Simulation summary

orthorhombic platinum monosilicide; MACE-MPA-0 (machine-learned potential); volume 15.2 Å³ per atom [experiment: volume 14.79 Å³/atom (diffraction)]
elemental iron (Fe) [Im-3m, #229], started as bcc; DFT (LDA); elastic constant C44 153.4 GPa; largest spin moment on one atom 1.917 μB [experiment: C44 116.6 GPa (bcc, single crystal, 300 K, adiabatic), ordered moment 2.2 μB (bcc, for Fe, 0 K, neutron diffraction)]
Cu₄ICl₃ [P-43m, #215], -2% biaxial strain in the (111) plane; DFT (r2SCAN); calculated smallest direct gap 1.037 eV
hexagonal yttrium disilicide, +3% biaxial strain in the (0001) plane, other dimensions held; DFT-PBEsol; mean distance to the nearest neighbour 2.648 Å; shortest distance from Y to its first shell of neighbours 3.104 Å; longest distance from Y to its first shell of neighbours 3.104 Å
scandium orthoniobate (ScNbO₄) [P-4m2, #115], on the lattice of YNbO4; DFT-PBEsol; calculated smallest direct gap 2.104 eV [experiment: unstrained ScNbO4 (monoclinic wolframite-type, P2/c): band gap 4.8 eV (powder, UV-vis diffuse reflectance)]
Sc₂ZnPb [P4/mmm, #123], +3% uniaxial strain along [100]; DFT-PBEsol; calculated band gap 0.00 eV
GaAl₂P₃ [I-4m2, #119]; MS2; volume 20.6 Å³ per atom
gallium(III) arsenide (GaAs), -3% uniaxial strain along [001], other dimensions held; Tersoff (force field); lowest optical phonon at the zone centre (negative if imaginary) 358.1 cm⁻¹
KCaCO₃F [P-6m2, #187], -1% biaxial strain in the (0001) plane; HSE06@PBE; calculated smallest direct gap 6.211 eV
PbMgSeTe [R3m, #160]; DFT-PBE; volume 28.2 Å³ per atom
Pb₃AsPO₈ [R3m, #160], at 2 GPa; DFT (LDA); change in volume -1.960 %
Zr₂SSe₃ [P-3m1, #164], P-3m1 order with 12% unlike pairs; DFT (LDA) (remark: doubtful: it includes the strain energy of another functional's geometry); energy relative to the P3m1 order 3.032 meV/atom
Hf₂TiNb₂N₅ [Immm, #71], +2.25% biaxial strain in the (010) plane; MACE-MPA-0 (machine-learned potential); energy relative to the unstrained cell 15.72 meV/atom; mean in-plane stress, positive in tension 9.751 GPa
yttrium orthotantalate (YTaO₄) [P-4m2, #115]; DFT-PBEsol; calculated smallest direct gap 2.790 eV [experiment: YTaO4 (C2/c): optical gap 5.0 eV (single crystal, absorption edge from Tauc plots of polarized transmittance)]
InGaN2 [P3m1]; PET-OMAD-S (machine-learned potential); volume 13.4 Å³ per atom
CdIn2HfO6 [P-6m2]; DFT (LDA); density of states within about 0.2 eV of the Fermi level 0.105 states/eV per atom
RuCoSi₂ [P2₁, #4], +1.2% shear strain between [010] and [100]; DFT-PBE; density of states within about 0.2 eV of the Fermi level 0.320 states/eV per atom; spin polarisation near the Fermi level -19.91 %; largest spin moment on one atom 0.826 μB
CuAlO2 [I4mm], at 8 GPa; r²SCAN+D3(BJ); density of states within about 0.2 eV of the Fermi level 0.280 states/eV per atom; mean Fermi velocity 3.072 10⁵ m/s
hafnium germanate (HfGeO₄) [I4₁md, #109]; SevenNet-l3i5 (machine-learned potential); bulk modulus 199 GPa [experiment: HfGeO4 (I41/a): bulk modulus 242 GPa]
BaSrNb₂O₆ [P4/mmm, #123]; DFT (r2SCAN); calculated band gap 0.00 eV
MgZnO₂ [P3m1, #156]; rev-vdW-DF2 (remark: doubtful: it includes the strain energy of another functional's geometry); energy of formation -2.23 eV per atom
MoSeTe, sheet; DFT-PBE (remark: doubtful); electron affinity 4.22 eV
FeNiSi4 [P4/mmm]; DFT (r2SCAN) (remark: without LO-TO splitting); top optical phonon 404 cm⁻¹
LiAu₂ [P-3m1, #164]; DFT-PBE; energy of formation -0.34 eV per atom
SnGeO4 [Pmn21], +1.5% uniaxial strain along [100]; DFT-PBE; hole mass (harmonic mean over directions) 1.520 m_e; energy relative to the unstrained cell 2.297 meV/atom; uniaxial stress, positive in tension 4.461 GPa
nickel (Ni), spins alternating (111) planes; DFT-PBEsol; largest spin moment on one atom 0.243 μB; energy relative to the ferromagnetic start 59.23 meV per Ni atom [experiment: Ni (fcc, Fm-3m): ordered moment 0.6 μB (for Ni, 0 K, neutron diffraction)]
NaTlO [P6₃mc, #186]; PBE0@PBE; calculated band gap 2.42 eV
TaWSSe₃ [P3m1, #156], -2% uniaxial strain along [11-20]; PBE+D3(BJ); lattice constant a 3.317 Å; lattice constant c 12.55 Å; density 8.915 g/cm³; mean distance to the nearest neighbour 2.510 Å; shortest distance from W to its first shell of neighbours 2.531 Å; longest distance from W to its first shell of neighbours 2.547 Å
Al3P2Sb [P3m1]; DFT-PBEsol; volume 23.2 Å³ per atom
Na₂CdSe₂O₆ [R-3m, #166]; PW91 (remark: doubtful: it includes the strain energy of another functional's geometry); energy of formation -1.16 eV per atom
CuSn₂GeO₄ [Cm, #8]; rev-vdW-DF2; density of states within about 0.2 eV of the Fermi level 0.454 states/eV per atom; spin polarisation near the Fermi level -7.10 %; largest spin moment on one atom 0.193 μB
Sr₂ScBiO₆ [C2/c, #15]; DFT-PBEsol; lowest optical phonon at the zone centre (negative if imaginary) -87.70 cm⁻¹